Calculated properties

When the monoclinic gallium(III) oxide (100) surface (17.9 Å thick film) is calculated with DFT (PBEsol), the ionization potential is 7.07 eV. We ran DFT (PBE) on a neutral P vacancy (site 2 of 2) in Al4P2AsSb in P1 (32-atom cell) and found that its calculated gap between filled and empty levels is 0.000 eV. We ran r2SCAN meta-GGA on NiCu2Al3 intermetallic in P2/m, monoclinic and found that its density of states within about 0.4 eV of the Fermi level is 0.200 states/eV per atom. When an As-on-Se substitution in a sheet of gallium selenide (with 25% arsenic) is calculated with DFT (PBE), the calculated widest gap near the Fermi level is 1.047 eV and the calculated gap between filled and empty levels is 0.000 eV. We ran RPBE+D3 on Ga2B4GeP5 in Cm, monoclinic (intermediate pair configuration) (remark: doubtful) and found that its net spin moment of the cell is 0.486 μB, its largest spin moment on one atom is 0.053 μB and its interaction energy of the pair (negative for attraction) is -0.697 eV. We ran SevenNet-0 (machine-learned potential) on the copper osmium oxide CuOsO3 in R-3c, rhombohedral and found that its bulk modulus is 205 GPa. We ran MACE-MPA-0 (machine-learned potential) on the cesium erbium selenide CsErSe4 in P4/nbm, tetragonal (remark: not the ground state) and found that its volume is 29.6 Å³ per atom. When the cobalt nickel zirconium oxide CoNiZr2O6 in R3, rhombohedral is calculated with DFT-LDA (remark: doubtful: it includes the strain energy of another functional's geometry), the energy of formation is -2.47 eV per atom. In experiments on FeI2 (P-3m1), the ordered moment is 3.7 μB (for Fe). When CdI2-type iron(II) iodide is calculated with DFT-LDA, the density of states within about 0.4 eV of the Fermi level is 1.126 states/eV per atom, the spin polarisation near the Fermi level is -96.59 % and the largest spin moment on one atom is 3.438 μB. When a neutral missing Al atom (next to 4 As) in Al3As2Sb in I-4m2, tetragonal (54 atoms per supercell) is calculated with r2SCAN meta-GGA (remark: doubtful: the moment doesn't fit the electron count, so bands are partly filled on this k-mesh), the calculated widest gap near the Fermi level is 1.178 eV and the calculated gap between filled and empty levels is 0.000 eV. When Ga3InSbAs3 in Amm2, orthorhombic is calculated with DFT (PBE), the bulk modulus is 52 GPa. In the lab, LiNbO3 (R3c) shows an electron affinity of 1.5 eV. We ran HSE06@PBE on the trigonal lithium niobate (11-20) surface (5.1 Å thick film) and found that its electron affinity is 2.29 eV.